DFT results

r2SCAN meta-GGA run on Pt2MnMg in Pmmm, at 3 GPa finished: volume per atom = 14.9 A^3/atom
GFN1-xTB (tight binding) run on c-boron nitride, +1% biaxial strain in the (111) plane finished: volume per atom = 6.0 A^3/atom; vs experiment: unstrained BN (F-43m): volume = 5.91 Å³/atom (diffraction)
PET-OMat-S (machine-learned potential) run on GaLi3Ca2 in Cm finished: volume per atom = 24.9 A^3/atom
DFT (PBEsol) run on W2Ca3N6 in I4/mmm finished: volume per atom = 13.3 A^3/atom
PET-OMat-S (machine-learned potential) run on Al in R-3m finished: volume per atom = 23.8 A^3/atom; vs experiment: Al (Fm-3m): volume = 16.41 Å³/atom (diffraction)
r²SCAN+D3(BJ) run on MgCdSc8Zr2 in I4/mmm, -0.8% biaxial strain in the (110) plane finished: volume per atom = 23.0 A^3/atom
BEEF-vdW run on ScAgO2 in P63/mmc finished: volume per atom = 14.4 A^3/atom
rVV10 run on Sn3GeS2Se6 in P3m1, +1.2% uniaxial strain along [1-100] finished: volume per atom = 25.4 A^3/atom
SOGGA run on SnSi6C in Pm, -0.75% biaxial strain in the (100) plane finished: volume per atom = 17.9 A^3/atom
rev-vdW-DF2 run on dihafnium sulfide (Hf2S) in P63/mmc, +0.75% biaxial strain in the (0001) plane finished: volume per atom = 19.3 A^3/atom
OFR2 run on Sc2BaAs2 in I4/mmm finished: volume per atom = 26.2 A^3/atom
AM05 run on MoTaSi2P2 in P4mm finished: volume per atom = 14.3 A^3/atom
optB88-vdW run on chalcopyrite copper gallium diselenide in I-42d finished: volume per atom = 23.2 A^3/atom; vs experiment: volume = 21.76 Å³/atom (293 K, diffraction)
mBEEF run on GaHgS2 in I4/mcm finished: volume per atom = 23.4 A^3/atom
rVV10 run on GaAuSSe in P63mc finished: volume per atom = 23.7 A^3/atom
r2SCAN meta-GGA run on Ga5As4Sb in R3m finished: volume per atom = 23.9 A^3/atom
DFT-LDA run on Ge4SF6 in R3, at 1.5 GPa finished: volume per atom = 14.8 A^3/atom
r2SCAN meta-GGA run on ZnCdTl2F6 in Fm-3m finished: volume per atom = 15.4 A^3/atom
MACE-MPA-0 (machine-learned potential) run on WGe in P213 finished: volume per atom = 15.6 A^3/atom
HSE06 hybrid DFT run on ZrSi4C5 in I-4 finished: volume per atom = 11.3 A^3/atom
DFT (PBEsol) run on InAl3As4 in P-43m, at 6 GPa finished: volume per atom = 22.3 A^3/atom
r2SCAN meta-GGA run on SiGe in P3m1, at 1.5 GPa finished: volume per atom = 20.9 A^3/atom
r²SCAN-L run on Pb2SSe in I41/amd, at 2 GPa finished: volume per atom = 27.3 A^3/atom
r2SCAN meta-GGA run on Al4Cu2NiRu in Pmmm finished: volume per atom = 12.7 A^3/atom